Computed values

Q: What does PBEsol give for NaH (Fm-3m) (remark: without LO-TO splitting)?
A: The highest Γ-point phonon frequency is 527 cm-1.
Experimentally, it has a highest zone-centre phonon of 500.3 cm⁻¹ (powder, zone-centre TO phonon).

Task: estimate the rev-vdW-DF2 result for CrMoS2Se2 (P3m1, #156) (+1.2% biaxial strain in the (0001) plane).
Answer: lattice parameter a 3.221 Å, cell parameter along the c axis 12.46 Å, ρ_calc 5.485 g/cm³, mean nearest-neighbor separation 2.407 Å, shortest bond length from Mo to its first coordination sphere 2.411 Å and longest center-to-vertex distance in the Mo coordination polyhedron 2.532 Å

Q: What does MACE-MPA-0 (machine-learned potential) give for FeO12Pb4RuTa2 (I4/mmm, #139) (-3% uniaxial strain along [100], other dimensions held)?
A: The energy difference ΔE with respect to the unstrained lattice is 10.55 meV atom⁻¹ and the uniaxial normal stress (compression negative) is -8.772 GPa.

Task: estimate the MEAM (force field) result for SiC7 (P-43m) (+1.6% biaxial strain in the (001) plane) (remark: without LO-TO splitting).
Answer: highest Γ-point phonon frequency 1097 cm-1

Task: estimate the PBEsol result for ordered Sc0.8In0.2N (R-3m, #166) (+1.12% shear strain between [0001] and [1-100]).
Answer: calculated smallest valence-to-conduction band gap at the same k-point 1.311 eV

Q: What does PBEsol give for Al2AsBN4 (Cm, #8) (at 2 GPa)?
A: The directionally averaged hole effective mass (harmonic mean) is 0.981 m₀.

Q: What does HSE06@PBE give for lithium arsenate (Pnma, #62) (on the lattice of Li3PO4)?
A: The calculated smallest valence-to-conduction band gap at the same k-point is 6.398 eV.

Q: What does PBEsol give for lithium chromate (Cmcm, #63)?
A: The enthalpy of formation is -2.05 eV atom⁻¹.
When Li2CrO4 (R-3) is measured, the formation enthalpy is -331.9 kcal/mol (298 K).